Calculated properties

| crystal | space group | system | method | bulk modulus K [GPa] | experiment |
|---|---|---|---|---|---|
| Zn2SeTe | P-4m2 | - | DFT-PBEsol | 58 | - |
| hexagonal diamond Si | - | under an applied pressure of 8 GPa | DFT-PBEsol | 126 | Si (diamond, Fd-3m) at ambient pressure: bulk modulus 97.88 GPa |
| TaIr2Al | P4/mmm | - | DFT-r2SCAN | 274 | - |
| RbBiS2 | R-3m, #166 | - | DFT-PBEsol | 42 | - |
| zinc-blende BeSe | F-43m | - | DFT (LDA) | 84 | bulk modulus 92.2 GPa (zinc blende (B3), powder, 300 K) |
| rock-salt YS | Fm-3m | at 1.5 GPa | DFT-PBEsol | 111 | YS (Fm-3m) at ambient pressure: bulk modulus 96.9 GPa (single crystal, sound velocity at 30 MHz) |
| face-centered cubic Au | - | - | DFT-PBEsol | 178 | bulk modulus 171 GPa |
| Ti2MoRu | P4/mmm, #123 | - | PET-MAD-S 1.6 (machine-learned potential) | 167 | - |
| rock-salt CaSe | Fm-3m | at 4 GPa | PET-OMAD-S (machine-learned potential) | 68 | CaSe (Fm-3m) at ambient pressure: bulk modulus 51 GPa |
| InGa2P2As | P3m1 | - | DFT-PBEsol | 72 | - |
| IrCu | P4/mmm, #123 | - | DFT-PBE | 227 | - |
| PdAsSe | P2_13, #198 | - | DFT-PBEsol | 115 | - |
| ScGaAlN3 | P3m1, #156 | - | DFT (LDA) | 256 | - |
| AlH3 | R-3c, #167 | under an applied pressure of 3 GPa | DFT (LDA) | 56 | AlH3 (R-3c) at ambient pressure: bulk modulus 40 GPa |
| NbWSi4 | Cmmm | - | PET-OMat-S (machine-learned potential) | 190 | - |
| Ti3MoAl2N2 | P3m1, #156 | - | MACE-MPA-0 (machine-learned potential) | 178 | - |
| AuGaO2 | P6_3/mmc, #194 | - | PET-OMAD-S (machine-learned potential) | 167 | - |
| C | Fd-3m, #227 | under an applied pressure of 12 GPa | DFT-PBEsol | 494 | C (diamond, Fd-3m) at ambient pressure: bulk modulus 443 GPa (polycrystal, CVD diamond) |
| L12 LiAl3 | - | - | DFT-PBEsol | 67 | - |
| α-Ti | P63/mmc | - | DFT-PBEsol | 119 | bulk modulus 114 GPa (hcp alpha phase, compression experiment) |
| B2 RuGa | Pm-3m | - | DFT-PBEsol | 228 | - |
| α′-Ag3In | - | under an applied pressure of 7.5 GPa | DFT-PBEsol | 146 | - |
| wurtzite InSb | P6_3mc, #186 | initialized in the wurtzite phase | DFT-PBEsol | 43 | InSb (F-43m): bulk modulus 46.6 GPa (293 K) |
| InAlO3 | R3m, #160 | biaxially strained by -2.4% in the (0001) plane | DFT-PBEsol | 222 | - |
| InTe | Fm-3m, #225 | - | DFT-PBEsol | 49 | bulk modulus 69.7 GPa (6-coordinate) |
| γ''-NbNi3 | - | - | PET-OMAD-S (machine-learned potential) | 211 | - |
| KTaO3 | Pm-3m, #221 | - | PET-OMAD-S (machine-learned potential) | 193 | bulk modulus 230 GPa |
| GaAl2N3 | P3m1, #156 | - | DFT-PBEsol | 198 | - |
| TaSiC2 | P-4m2, #115 | - | SevenNet-0 (machine-learned potential) | 154 | - |
| Na4H3I | Pm-3m | - | DFT (LDA) | 21 | - |
| B2NP | P3m1, #156 | - | GFN1-xTB (tight binding) | 218 | - |
| SrAl2Si2 | P-3m1, #164 | - | DFT-PBEsol | 62 | bulk modulus 64 GPa (alpha, trigonal CaAl2Si2-type, powder, 300 K, high-pressure synchrotron XRPD) |